ordered Hf0.25Zr0.75O2 (space group P-4m2) ((001) plane strained biaxially by -0.8%) was studied in HSE06, where its calculated band gap equals 5.9 eV.
Within PET-OMat-S+D3(BJ) (machine-learned potential), SnMoS4 (space group P-6m2) (remark: doubtful: the cell is unstable against strain in DFT) is found to have a bulk modulus of 51 GPa.
Within HSE06, VCuCl2F (space group C2/m) (at 3 GPa) is found to have a calculated band gap of 3.0 eV.
Within HSE06@PBE, a sheet of Zn2NBr (+2% biaxial strain in its plane) is found to have a calculated smallest direct gap of 1.766 eV.
Within PET-MAD-S 1.6 (machine-learned potential), In2GaP2As (space group P3m1) is found to have a formation energy of -0.4 eV/atom.
MnFePtNi (space group Pmm2) ((001) plane strained biaxially by -1%) was studied in MACE-MPA-0 (machine-learned potential), where its volume equals 13 Å³/atom.
MgZnO2 (space group R3m) was studied in HSE06+D3(BJ)-ATM+SOC, where its calculated band gap equals 3.4 eV. In experiments on MgZnO2 (alloy, P63mc), the band gap is 4.5 eV (film).
BiCrO3 (space group R32) was studied in PBE+U, where its calculated band gap equals 1.2 eV. When BiCrO3 (C2/c) is measured, the band gap is 2.7 eV (approximate value).
Within PBE+U, In2MnO5 (space group Cmc2_1) is found to have a lattice constant a of 3.915 Å, a lattice constant b of 10.52 Å and a lattice constant c of 10.47 Å.
Cr3GaP (space group Pm-3m) was studied in LDA, where its formation energy equals 0.5 eV/atom.
Within PBEsol, LaScTa2O8 (space group Cm) ([100] axis strained uniaxially by +2%) is found to have a mean electron effective mass of 1.52 m_e.
Within PBEsol, VW (space group Pm-3m) is found to have a density of states within about 0.4 eV of the Fermi level of 0.770 states/eV per atom.
Nb2Pt3SSe9 (space group P3m1) (at the lattice parameters of V2Pt3SSe9) was studied in rVV10, where its density of states within about 0.4 eV of the Fermi level equals 0.422 states/eV per atom.
2H-Si0.5Ge0.5 was studied in PBE, where its bulk modulus equals 75 GPa.
Within PBE+D3(BJ), HfTaSi2O8 (space group C2/m) ((100) plane strained biaxially by -2.25%) is found to have a volume of 12 Å³/atom.
Within WC, TiCo (space group P-6m2) is found to have a density of states within about 0.2 eV of the Fermi level of 1.373 states/eV per atom and a mean Fermi velocity of 2.186 10⁵ m/s.
Pd6GeSi2 (space group P-62m) (+1.5% uniaxial strain along [11-20]) was studied in LDA, where its density of states within about 0.2 eV of the Fermi level equals 0.218 states/eV per atom, its energy relative to the unstrained cell equals 0.930 meV/atom and its uniaxial stress, positive in tension equals 1.387 GPa.
Within PBEsol, CaSi2 (space group Fm-3m) is found to have a density of states within about 0.2 eV of the Fermi level of 0.444 states/eV per atom and an energy relative to the R-3m structure of 872.4 meV/atom.
Within PBEsol, Cs2TiF6 (space group P-3m1) (on the lattice of Cs2HfF6) is found to have a mean distance to the nearest neighbour of 2.174 Å and a mean distance from the Ti site to its 6 nearest neighbours of 1.881 Å.
Si2GeSn (space group Pmm2) (+1% biaxial strain in the (001) plane) was studied in PBE0 (remark: doubtful: the step to a band edge, which was taken from another method's bands, may not hold here), where its calculated smallest direct gap equals 1.540 eV.
Within MS2, a sheet of HfSnS2Se2 (+2% uniaxial strain in its plane, at right angles to a shortest lattice vector) (remark: doubtful: the gap is so narrow that the bands may be crossed or inverted) is found to have a calculated band gap of 0.1 eV.
CsTlCl3 (space group Fm-3m) was studied in PBE, where its hole mass (harmonic mean over directions) equals 0.602 m_e.
Sc2GaN3 (space group Immm) (pressure: 10 GPa) was studied in LDA, where its calculated smallest direct gap equals 1.620 eV.
Within LDA, AgCu5Sn2 (space group Pm) (+2.4% uniaxial strain along [001]) is found to have a lattice constant a of 4.757 Å, a lattice constant b of 4.262 Å, a lattice constant c of 5.611 Å, a density of 9.680 g/cm³, a mean distance to the nearest neighbour of 2.603 Å and a shortest distance from Sn to its first shell of neighbours of 2.682 Å.